First-principles data

Crystal	Space group	System	Method	Atomic volume [A^3/atom]	expt.
Sc2NiTl	P4/mmm	-	AM05	18.8	-
CdHfSc$_{4}$	P4/mmm	-	WC	22.3	-
AlB2-type ZrB$_{2}$	-	-1% biaxial strain in the (10-10) plane	HSE	10.0	unstrained ZrB2 (P6/mmm): volume 10.18 Å³/atom (diffraction)
ScY$_{3}$O$_{6}$	R-3	-	r2SCAN+D3(BJ)	14.0	-
Ir2Si	Fm-3m	-	DFT-LDA	14.3	-
TiGeO$_{4}$	I4$_{1}$/a	-	GGA-PBEsol	9.4	-
IrCoSc$_{8}$	P-1	-	vdW-DF3-opt1	20.3	-
PtPdSr$_{2}$Sb$_{2}$	Pc	-	SOGGA	25.9	-